Crystal; Symmetry; System; experiment; Method; Remark; Result
SnMgO2; -; isolated sheet; -; MACE-MPA-0 (machine-learned potential); -; formation energy -1.85 eV per atom
SnGe2Te3; P-3m1; +1.5% uniaxial strain along [11-20]; -; DFT (PBEsol); -; volume 27.6 Å³ per atom
Pb2LaNbO6; Pmm2; -; -; rev-vdW-DF2; -; formation energy -2.38 eV per atom
InAlAsP; Pmm2; -; -; PET-OMat-S (machine-learned potential); -; volume 24.8 Å³ per atom
Cd2AsCl; P3m1; -2.4% biaxial strain in the (0001) plane; -; DFT (PBE); without LO-TO splitting; highest zone-center phonon frequency 228 cm⁻¹
VMoBr6; P-31m; -; -; vdW-DF-cx; -; formation energy -1.02 eV per atom
K2PtSi2; P-3m1; -; -; DFT (PBE); -; volume 37.9 Å³ per atom
Al4P2AsSb; Pmm2; uniaxial strain ∥ [001]: +1.5%; -; SevenNet-0 (machine-learned potential); -; lowest optical phonon at the zone centre (negative if imaginary) 73.22 cm⁻¹
trigonal Te; P3121; -1% uniaxial strain along [11-20]; unstrained Te (P3121): volume = 33.99 Å³/atom (diffraction); DFT (LDA); -; volume 30.8 Å³ per atom
WMo3SeTe7; P3m1; (0001) in-plane biaxial strain of -1.5%; -; rVV10; -; "hole mass (harmonic mean over directions) 1.687 m_e; energy relative to the unstrained cell 5.394 meV/atom; mean in-plane stress, positive in tension -2.272 GPa"
Fe2RuZn; Fm-3m; -; -; SevenNet-l3i5 (machine-learned potential); -; "elastic constant C11 153.5 GPa; elastic constant C12 178.3 GPa; elastic constant C44 56.09 GPa"
Al7GaN4P4; Pm; -; -; DFT (PBEsol); -; volume 14.9 Å³ per atom
Ta2W; Fmmm; -0.75% uniaxial strain along [100]; -; DFT (LDA); -; volume 16.4 Å³ per atom
CsKSnCl6; F-43m; uniaxial strain ∥ [001]: -1.6%; -; DFT (PBE); -; calculated band gap 2.46 eV
D022 hafnium trialuminide; -; -; -; DFT (PBE); -; calculated band gap 0.00 eV
K4Cd2CS2; P4/mmm; at 1.5 gigapascals; -; DFT (PBE); -; volume 26.2 Å³ per atom
In4GaAlN6; P3m1; -; -; hybrid DFT (HSE06); -; calculated band gap 1.31 eV
Pd3PtGe2Si2; Pm; -; -; DFT (PBEsol); -; "lattice constant a 5.675 Å; lattice constant b 3.541 Å; lattice constant c 6.097 Å; density 9.703 g/cm³; mean distance to the nearest neighbour 2.455 Å; β of the conventional cell 90.04 °"
Ca2LaSiP; P4mm; -; -; SevenNet-0 (machine-learned potential); -; lowest optical phonon at the zone centre (negative if imaginary) 28.86 cm⁻¹
TaZn2; Cmmm; -; -; PW91; -; calculated band gap 0.00 eV
ZrW2; Fd-3m; (001) in-plane biaxial strain of -2.4%; -; DFT (PBE); without LO-TO splitting; highest zone-center phonon frequency 269 cm⁻¹
BaSrZr2O6; Amm2; uniaxial strain ∥ [001]: +2.4%; -; DFT (PBEsol); doubtful; hole mass (harmonic mean over directions) 1.484 m_e
NaMg2As2; R-3m; -; -; rev-vdW-DF2; without LO-TO splitting; highest zone-center phonon frequency 298 cm⁻¹
molybdenum(IV) oxide (MoO2); P-3m1; -; -; SCAN; -; "density of states within about 0.2 eV of the Fermi level 0.525 states/eV per atom; mean Fermi velocity 3.364 10⁵ m/s"
germanium carbide (GeC); P-6m2; -; -; DFT (PBEsol); -; formation energy 1.51 eV per atom
InGa3As4; P3m1; -; In0.25Ga0.75As (alloy, F-43m): band gap = 1.18 eV (film, strained on GaAs, optical measurement); DFT (r2SCAN); -; calculated band gap 0.30 eV
Ta2WMoSe8; P3m1; (0001) in-plane biaxial strain of +1.5%; -; PBE+D3(BJ); -; strain normal to the (0001) plane -0.492 %
WMoSe4; -; isolated sheet, +0.5% in-plane biaxial strain; -; DFT (PBEsol); -; calculated band gap 1.53 eV
AgCuAl3; Cm; uniaxial strain ∥ [100]: +2.4%; -; DFT (PBEsol); -; "density of states within about 0.2 eV of the Fermi level 0.327 states/eV per atom; energy relative to the unstrained cell 1.440 meV/atom; uniaxial stress, positive in tension 1.218 GPa"
InGaP2; P3m1; -; InGaP2 (alloy, F-43m): highest zone-centre phonon = 372 cm⁻¹ (infrared transmission); PET-OMat-S (machine-learned potential); without LO-TO splitting; highest zone-center phonon frequency 341 cm⁻¹
Ta2Cl; C2/m; -; -; DFT (PBEsol); -; "density of states within about 0.2 eV of the Fermi level 0.624 states/eV per atom; mean Fermi velocity 4.351 10⁵ m/s"
CTiO4; Cmmm; -; -; MACE-MPA-0 (machine-learned potential); -; lowest optical phonon at the zone centre (negative if imaginary) -765.1 cm⁻¹